First-principles data

In4O5Te (space group C2/m); DFT (PBEsol); atomic volume 17 Å3/atom
Ba<sub>4</sub>MnZn<sub>3</sub>Ge<sub>4</sub> (space group No. 121); r2SCAN meta-GGA; heat of formation -0.5 eV/atom
orthorhombic PtSi (space group Pnma), +2% uniaxial strain along [001]; MACE-MPA-0 (machine-learned potential) (remark: without LO-TO splitting); maximum zone-center phonon frequency (no LO-TO splitting) 364 cm⁻¹
CdRhNiHg (space group No. 216); MACE-MPA-0 (machine-learned potential); bulk modulus K 124 GPa
In<sub>3</sub>AlP<sub>3</sub>As (space group No. 38), lattice fixed to that of Ga<sub>3</sub>AlP<sub>3</sub>As; HSE06 hybrid DFT; calculated E<sub>gap</sub> 1.7 eV
ZrGe (space group Cmcm), -1.5% biaxial strain in the (001) plane; r2SCAN meta-GGA; longest Zr–X distance (X = first-shell neighbor) 2.969 angstrom; strain perpendicular to the (001) plane 1.355 %
ordered Sr<sub>0.5</sub>Ca<sub>0.5</sub>Cu (space group No. 225); DFT (PBEsol) (remark: without LO-TO splitting); maximum zone-center phonon frequency (no LO-TO splitting) 174 cm⁻¹
RaSrSe<sub>2</sub> (space group No. 166); PET-MAD-S 1.6 (machine-learned potential); softest optical mode frequency at q = 0 (negative if unstable) 70.72 cm⁻¹
RbK2NaBr4 (space group #10); PET-MAD-S 1.6 (machine-learned potential); VRH shear modulus G 9.10 GPa; aggregate Young's modulus Y (VRH) 22.93 GPa; Poisson's ratio (Voigt–Reuss–Hill average) 0.260; polycrystalline longitudinal elastic wave velocity v<sub>l</sub> 3.057 km/s; polycrystalline transverse sound velocity 1.742 km/s; elastic Debye temperature θ<sub>D</sub> 176.2 K
Cu<sub>3</sub>Ni<sub>3</sub>Sn<sub>2</sub> (space group No. 69), +1.5% (100) biaxial strain; WC; N(E) within ~0.2 eV of E<sub>F</sub> 0.579 states/eV per atom
bismuth oxyselenide (space group No. 139); SCAN+rVV10; atomic volume 18 Å3/atom; vs measured: volume 18.49 Å³/atom (diffraction)
Ti<sub>2</sub>RuZn (space group No. 123), under uniaxial strain of +2% in the [001] direction, other dimensions fixed; DFT (PBEsol) (remark: without LO-TO splitting); maximum zone-center phonon frequency (no LO-TO splitting) 298 cm⁻¹
copper(II) sulphide (space group No. 186), +2.4% biaxial (0001) strain at constant perpendicular cell length; DFT (PBEsol); N(E) within ~0.4 eV of E<sub>F</sub> 0.810 states/eV per atom; strain energy per atom 12.15 meV atom⁻¹; half-trace of the in-plane stress tensor (compression negative) 4.514 GPa
Ca<sub>2</sub>Pb<sub>3</sub>Bi<sub>2</sub>O<sub>2</sub> (space group No. 115); vdW-DF-cx; heat of formation -1.0 eV/atom
Ca<sub>2</sub>AlGeP (space group No. 11); PET-OMAD-S (machine-learned potential); heat of formation -0.8 eV/atom
RbCrS<sub>2</sub> (space group No. 160), +2% (10-10) biaxial strain; DFT-LDA; net spin moment 0.8 μ_B/atom